C8H8Cd2N16 (P21/c): calculated and measured properties

Volume
- calculated, r2SCAN+rVV10: 10.93 Å³/atom
- experiment: 11.20 Å³/atom (293 K, diffraction)